First-principles data

DFT-LDA gives CuAg (Pmmn) a lowest optical phonon at the zone centre (negative if imaginary) of 76.99 cm⁻¹.
DFT-LDA gives NbReS3Se (P3m1) (remark: doubtful: it includes the strain energy of another functional's geometry) a formation energy of -0.80 eV/atom.
PET-MAD-S 1.6 (machine-learned potential) predicts that NaLi2Tl2Br5 (Cm) has a shear modulus (Hill average) of 7.58 GPa, a Young's modulus (Hill average) of 20.15 GPa, a highest zone-centre vibration of the computed cell of 319.5 cm⁻¹, a Poisson's ratio (Hill average) of 0.328, a longitudinal speed of sound in a polycrystal of 2.475 km/s and a transverse speed of sound in a polycrystal of 1.251 km/s.
r2SCAN+rVV10 gives Rh4Fe (I4/m) (remark: not the ground state) a volume of 13.4 Å³/atom.
DFT (PBEsol) predicts that Sn7C (Pmm2) (+1.5% uniaxial strain along [001]) has a computed band gap of 0.00 eV.
r2SCAN meta-GGA gives AgCd2InSe4 (I-42m) a computed band gap of 0.67 eV.
r2SCAN meta-GGA gives Mg2Y2Au2AgZn (P-4m2) (on the lattice of Mg2Sc2Au2AgZn) a mean distance to the nearest neighbour of 2.861 Å and a mean distance from the Y site to its 8 nearest neighbours of 2.870 Å.
r2SCAN meta-GGA predicts that BaMgAu2Si2 (P-3m1) has a density of states within about 0.2 eV of the Fermi level of 0.403 states/eV per atom, a Drude plasma energy (mean over directions) of 4.601 eV, a Drude plasma energy (in the basal plane) of 4.960 eV, a resistivity times mean free path, ρλ (mean over directions) of 15.57 10⁻¹⁶ Ω m² and a resistivity times mean free path, ρλ (in the basal plane) of 14.15 10⁻¹⁶ Ω m².
optB88-vdW gives TlCdRhCl6 (P312) (+1% biaxial strain in the (10-10) plane) a computed band gap of 1.42 eV.
HSE06 hybrid DFT gives TiNi2Si (Fm-3m) a formation energy of -0.69 eV/atom.
optB88-vdW gives SrMgPt2Sn (I-4m2) a volume of 22.6 Å³/atom.
r2SCAN meta-GGA gives Cs2TlPO4 (Imm2) (remark: doubtful) an electron effective mass of 0.93 m_e.
When unstrained CuInS2 (I-42d) is measured, the band gap is 1.56 eV (powder, optical transmission). TPSSh predicts that CuAu-type CuInS2 (+1% biaxial strain in the (100) plane) has a computed band gap of 0.73 eV.
DFT (PBEsol) predicts that Ta2NbMo3C3 (P3m1) has a density of states within about 0.2 eV of the Fermi level of 0.354 states/eV per atom, a shear modulus (Hill average) of 157.6 GPa, a Young's modulus (Hill average) of 396.2 GPa, an elastic constant C11 of 513.6 GPa, an elastic constant C12 of 131.6 GPa and an elastic constant C13 of 164.9 GPa.
PET-OMAD-S (machine-learned potential) predicts that VCoGe (P63/mmc) has a volume of 12.1 Å³/atom.
r2SCAN meta-GGA gives Ag6InSb (P-6m2) a density of 9.681 g/cm³, a mean distance to the nearest neighbour of 2.945 Å, a lattice constant a of 6.019 Å, a lattice constant c of 4.831 Å and a mean distance from the Ag site to its 12 nearest neighbours of 2.989 Å.
r2SCAN meta-GGA gives BaHfN2 (P4/nmm) (remark: without LO-TO splitting) a highest zone-center phonon of 717 cm-1.
PET-OMAD-S (machine-learned potential) predicts that Hf3CN2 (P-62m) has a shear modulus (Hill average) of 103.4 GPa, a Young's modulus (Hill average) of 270.4 GPa, an elastic constant C11 of 429.0 GPa, an elastic constant C12 of 141.3 GPa, an elastic constant C13 of 89.57 GPa and an elastic constant C33 of 623.7 GPa.
DFT (PBEsol) gives Ti3InAl2 (P4/mmm) a computed band gap of 0.00 eV.
DFT (PBEsol) gives YLa (P-3m1) a shear modulus (Hill average) of 16.61 GPa, a Young's modulus (Hill average) of 42.77 GPa, an elastic constant C11 of 57.29 GPa, an elastic constant C12 of 19.85 GPa, an elastic constant C13 of 20.56 GPa and an elastic constant C33 of 65.86 GPa.
HSE06 hybrid DFT predicts that Ca2PtO4 (Pbam) (remark: without LO-TO splitting) has a highest zone-center phonon of 629 cm-1.
r2SCAN meta-GGA gives CrGe (P213) (+1% biaxial strain in the (001) plane) (remark: without LO-TO splitting) a highest zone-center phonon of 300 cm-1.
OFR2 predicts that In2GaNSb2 (P3m1) (+3% biaxial strain in the (11-20) plane) has a density of states within about 0.2 eV of the Fermi level of 0.221 states/eV per atom.
HSE06 hybrid DFT gives Sr3Ga2O6 (I4/mmm) a lowest optical phonon at the zone centre (negative if imaginary) of 84.70 cm⁻¹.